Simulation summary

A two-dimensional crystal of rhombohedral Sb2Se3 (2 layers) was studied in HSE06+D3(BJ) (remark: doubtful: the step to a band edge, which was taken from another method's bands, may not hold here), where its computed energy band gap equals 0.5 eV. Experimentally, bulk Sb2Se3 (orthorhombic, Pnma) has a band gap of 1.2 eV (0 K, approximate).
Within PBE0@PBE, orthorhombic GeSiO4 in Pmmm, No. 47 is found to have a computed energy band gap of 5.3 eV.
triclinic CuAgAl2S2Se2 in P1, No. 1 was studied in PBE, where its computed energy band gap equals 1.2 eV.
rhombohedral SiSn(0001) in R-3m, No. 166 (20.6 Å film, hydrogen-capped) was studied in HSE06@PBE, where its computed energy band gap equals 1.1 eV.
In2PSb in P-4m2 was studied in r²SCAN+D3(BJ) (remark: doubtful: the gap is so narrow that the bands may be crossed or inverted), where its computed energy band gap equals 0.1 eV.
A (11-20) thin film of KCaCO3F (about 8 Å thick) was studied in HSE06, where its computed energy band gap equals 5.5 eV.
Within MS2, γ-SnF2 is found to have a computed energy band gap of 3.1 eV.
Within WC, orthorhombic ZrTaMo intermetallic in Cmmm, No. 65 is found to have a computed energy band gap of 0.0 eV.
orthorhombic Sb4Se5S in Pmn21, No. 31 was studied in HSE06@PBE, where its computed energy band gap equals 1.2 eV.
Within optB88-vdW, a two-dimensional crystal of orthorhombic WMoSe3Te in Pmn21, No. 31 (2 layers) is found to have a computed energy band gap of 0.9 eV.
A (11-20) slab of trigonal magnesium tin nitride (MgSnN2) in P3m1, No. 156 (6.8 Å film) was studied in HSE06, where its computed energy band gap equals 1.4 eV. Measurements on bulk MgSnN2 (alloy, Fm-3m) find a band gap of 2.3 eV.
Within RPBE, the (010) surface of BiSeI in Pnma (4.2 Å film) is found to have a computed energy band gap of 1.8 eV. In experiments on bulk BiSeI (Pnma), the optical gap is 1.3 eV (light polarised E parallel to c).
Within HSE06@PBE, the (100) surface of HfO2 in Pca21 (5.3 Å film) is found to have a computed energy band gap of 5.9 eV. Experimentally, bulk HfO2 (phase not stated) has a band gap of 5.8 eV (approximate value).
Within PBEsol, the (110) surface of Ta2RuCo in P4/mmm (4.3 Å film) is found to have a computed energy band gap of 0.0 eV.
TaO2F in P42/mmc was studied in PBE, where its computed energy band gap equals 2.1 eV. In experiments on TaO2F (perovskite-type with empty A site, Pm-3m), the band gap is 4.1 eV (powder, diffuse reflectance).
The (110) surface of chalcopyrite CuInSe2 in I-42d (8.2 Å film) was studied in PBE, where its computed energy band gap equals 0.7 eV. In the lab, bulk CuInSe2 (chalcopyrite, I-42d) shows a band gap of 1.04 eV (single crystal, 300 K, spectroscopic ellipsometry).
Within MS2, Nb2W2S5TeSe2 in Pm is found to have a computed energy band gap of 0.0 eV.
orthorhombic gallium aluminum nitride (GaAlN2) in Pmn21, No. 31 was studied in GW (G0W0 from PBE), where its computed energy band gap equals 4.1 eV.
Within PBEsol, trigonal Al3P2As(11-20) in P3m1, No. 156 (3.9 Å film) is found to have a computed energy band gap of 2.1 eV.
trigonal lithium tin nitride (Li2SnN2) in P-3m1, No. 164 was studied in PBE0@PBE, where its computed energy band gap equals 3.5 eV.
Within PBE, trigonal Al3PAs2(11-20) in P3m1, No. 156 (7.9 Å film) is found to have a computed energy band gap of 1.2 eV.
Within PBE, cubic Mo3Ru intermetallic in Fm-3m, No. 225 is found to have a computed energy band gap of 0.0 eV. When Mo3Ru (phase not stated) is measured, the band gap is 0 eV (a metal, no gap).
Within r2SCAN, monoclinic CaY2Te2Se2 in P2/m, No. 10 is found to have a computed energy band gap of 1.4 eV.
Within r2SCAN, the (100) surface of TiTaSi4 in C2/m (13.6 Å film) is found to have a computed energy band gap of 0.0 eV.
Within PBE0@PBE, the (10-10) surface of CsCaBr3 in P63/mmc (6.7 Å film) is found to have a computed energy band gap of 6.6 eV.
A (11-20) slab of hexagonal PtAu intermetallic in P-6m2, No. 187 (8.3 Å film) was studied in r2SCAN, where its computed energy band gap equals 0.0 eV. Experiment gives bulk Au0.5Pt0.5 (alloy) a band gap of 0 eV (metallic, no gap).
orthorhombic GeSi3 in Pmn21, No. 31 was studied in SCAN, where its computed energy band gap equals 0.6 eV.
A two-dimensional crystal of 4H-SnS2 (3 layers) was studied in PBE0@PBE, where its computed energy band gap equals 2.9 eV. Experimentally, bulk SnS2 (4-layer polytype, P63mc) has a band gap of 2.22 eV (optical absorption).
The (100) surface of rutile SnO2 in P42/mnm (11.9 Å film) was studied in HSE06@PBE, where its computed energy band gap equals 3.0 eV. Measurements on bulk SnO2 (P42/mnm) find a band gap of 3.47 eV (298 K).
rock-salt CsCl(110) in Fm-3m, No. 225 (9.8 Å film) was studied in HSE06, where its computed energy band gap equals 5.4 eV. Experiment gives bulk CsCl (Pm-3m) a band gap of 8.3 eV.
A (100) slab of tetragonal strontium silver silicide (SrAg2Si2) in I4/mmm, No. 139 (4.4 Å film) was studied in PBE, where its computed energy band gap equals 0.0 eV.
CsCl-type NiMn(110) (8.3 Å film) was studied in PBEsol, where its computed energy band gap equals 0.0 eV. Experiment gives bulk NiMn (L1_0, P4/mmm) a band gap of 0 eV (a metal, no gap).